Hg4SSe2Te in Pmm2 (using the Cd4SSe2Te cell parameters) was studied in r2SCAN0, where its calculated bandgap energy equals 0.7 eV.

tungsten germanide (WGe2) in I4/mmm (uniaxially strained by +1.5% along [100], zero transverse strain) was studied in optB88-vdW, where its calculated bandgap energy equals 0.0 eV.

the Sr-Cd-Cu compound Sr2CdCu in R3m was studied in r²SCAN, where its calculated bandgap energy equals 0.0 eV.

molybdenum phosphide (MoP) in P-6m2 ((11-20) plane strained biaxially by +1.5%) was studied in HSE, where its calculated bandgap energy equals 0.0 eV. When unstrained MoP (P-6m2) is measured, the band gap is 0 eV (a metal, no gap).

Within HSEsol, BaMg2N2 in P-3m1 is found to have a calculated bandgap energy of 1.9 eV.

GeBi4STe6 in P-3m1 was studied in HSE, where its calculated bandgap energy equals 0.8 eV.

TaWS3Te in P3m1 (+1% uniaxial deformation along [1-100]) was studied in HSE06+D3(BJ), where its calculated bandgap energy equals 0.0 eV.

Mg5SSeTe3 in R3m was studied in HSE, where its calculated bandgap energy equals 2.5 eV.

Within GW (G₀W₀@PBE), gallium aluminum nitride (GaAlN2) in P3m1 (at p = 12 GPa) is found to have a calculated bandgap energy of 4.8 eV.

Within GW (G₀W₀@r2SCAN), BaSr5Si2O10 in Fmm2 (-3.6% (001) biaxial strain, out-of-plane dimension fixed) is found to have a calculated bandgap energy of 5.8 eV.

copper vanadium oxide (CuV2O6) in P-1 was studied in WC, where its calculated bandgap energy equals 0.6 eV.

Sc2InAlN4 in P2/m (+3.6% uniaxial strain along [100], other dimensions held) was studied in DD-RSH-CAM, where its calculated bandgap energy equals 2.8 eV.